A Sb(Pt) center (next to 2 S and 4 Se) in ordered PtS0.5Se1.5 (space group Pm) (1 in 8) was studied in rev-vdW-DF2, where its density of states within about 0.4 eV of the Fermi energy equals 0.269 states/eV per atom. A two-dimensional (2D) nanosheet of ordered GaSe0.5S0.5 (space group P3m1) (1 layer) was studied in PBE+D3(BJ) (remark: doubtful), where its EA equals 3.97 eV. Within PET-OMat-S (machine-learned potential), Ni substituting for Cu in AgCuAl6 (space group Pmmm) (1 in 4) is found to have a substitutional energy of -0.62 eV. A Ni(Ir) center in cubic Laves phase CaIr2 (1 in 16) was studied in revPBE, where its density of states within about 0.4 eV of the Fermi energy equals 0.860 states/eV per atom. Within PBEsol, Na2SrGeS4 (space group I-42m) is found to have a formation energy from the elements of -1.16 eV per atom. a (100)-oriented Ga2AsCl surface (space group Pmn21) (6.0 Å film) was studied in PBEsol, where its ionization energy equals 5.41 eV. The (0001) surface of corundum-type In2O3 (space group R-3c) (9.8 Å film) was studied in PBE, where its surface energy σ equals 1.04 J m-2. The (100) surface of NbTiO4 (space group I-4m2) (7.9 Å film) was studied in PBE, where its electron work function equals 3.77 eV. A neutral C interstitial in TaNbCN (space group P3m1) (36-atom cell, from the pure elements) was studied in PBEsol, where its defect formation enthalpy ΔHf equals 0.63 eV. α-MnSO4 was studied in PBE, where its largest on-site spin moment equals 4.517 μB. In experiments on it, the ordered moment is 4.8 μB (for Mn, 4.2 K, neutron powder diffraction). Within PBEsol, AuCuSnBi (space group P3m1) is found to have a density of states within about 0.2 eV of the Fermi energy of 0.441 states/eV per atom and a mean magnitude of the group velocity on the Fermi surface of 8.120 10⁵ m/s. A two-dimensional (2D) nanosheet of In4Ga2Se5S (space group Cm) (1 layer) was studied in PET-MAD-S 1.6+D3(BJ) (machine-learned potential), where its formation energy from the elements equals -0.62 eV per atom.